We ran r2SCAN on TaCaNO2 in P4/mmm and found that its orientationally averaged effective hole mass (harmonic average) is 0.308 m_e, its Hill-averaged shear modulus G$_{H}$ is 128.2 GPa, its E$_{VRH}$ is 321.6 GPa, its elastic tensor component C$_{11}$ is 459.0 GPa and its elastic tensor component C$_{12}$ is 89.12 GPa.
We ran optB88-vdW on cubic In$_{3}$ZnAu$_{2}$ in Pn$\bar{3}$m and found that its volume per atom is 23.5 A^3/atom.
When rhombohedral Ga$_{3}$Co$_{4}$Fe in R$\bar{3}$m ((0001) plane strained biaxially by -3%, remaining dimensions unchanged) is calculated with PBEsol, the electronic density of states near the Fermi level (within about 0.2 eV) is 0.421 states/eV per atom, the spin polarization around the Fermi energy is 50.76 %, the largest atomic spin magnetic moment is 2.648 μB, the strain energy is 35.85 meV atom⁻¹ and the average in-plane normal stress (+ tensile, − compressive) is -17.94 GPa.
We ran r2SCAN on rhombohedral BiPbCa$_{2}$O$_{6}$ in R3 (-0.5% biaxial strain parallel to (10$\bar{1}$0)) and found that its cell parameter along the c axis is 14.96 Å, its volumetric mass density is 6.739 g/cm^3, its average nearest-neighbour interatomic distance is 2.201 Å, its minimum distance from Pb to its nearest neighbors is 2.165 Å, its distance from Pb to its farthest first-shell neighbor is 2.274 Å and its ε$_{zz}$ (z normal to the (10$\bar{1}$0) plane) is 0.456 %.
We ran r2SCAN on tetragonal GaRhIrTi in I$\bar{4}$m2 and found that its volume per atom is 14.2 A^3/atom.
We ran PBEsol on tetragonal Ir$_{2}$UGe$_{2}$ in I4/mmm (+3% biaxial strain parallel to (001)) (remark: not the ground state) and found that its minimum optical phonon frequency ω$_{min}$ at the Γ point (imaginary modes negative) is 83.33 cm-1.
We ran HSE12s on MnNi2 in P21/m (-3% uniaxial strain along [100]) (remark: doubtful: the cells may be in different spin or electronic states, so their differences needn't come from the stated change) and found that its electronic density of states near the Fermi level (within about 0.4 eV) is 0.298 states/eV per atom, its spin polarization around the Fermi energy is -5.77 % and its largest atomic spin magnetic moment is 4.204 μB.
When delta-WN in P$\bar{6}$m2 is calculated with HSE06, the volume per atom is 10.0 A^3/atom. In the lab, it shows a volume of 10.23 Å³/atom (diffraction).
We ran PET-OMat-S (machine-learned potential) on orthorhombic Ir$_{3}$FeV$_{2}$ in Cmmm (remark: without LO-TO splitting) and found that its top zone-centre optical mode is 250 cm-1.
When trigonal IrNa$_{2}$F$_{6}$ in P$\bar{3}$1m (at p = 5 GPa) is calculated with r2SCAN, the volume change is -7.761 %.
We ran mBEEF on tetragonal SnAl$_{2}$PbO$_{6}$ in P4/mmm (lattice fixed to that of BaAl$_{2}$SnO$_{6}$) and found that its calculated band gap is 0.00 eV.
When tetragonal Ga$_{2}$MnSe$_{4}$ in I$\bar{4}$ (uniaxially strained by +1% along [001]) is calculated with N12, the strong-absorption edge at α = 10 × 10⁴ cm⁻¹ is 2.200 eV, the power reflection coefficient at 589 nm is 32.32 %, the refractive index n (λ = 589 nm) is 3.608, the extinction coefficient κ (λ = 589 nm) is 0.298, the refractive index n (λ = 193 nm) is 1.960 and the extinction coefficient κ (λ = 193 nm) is 1.893.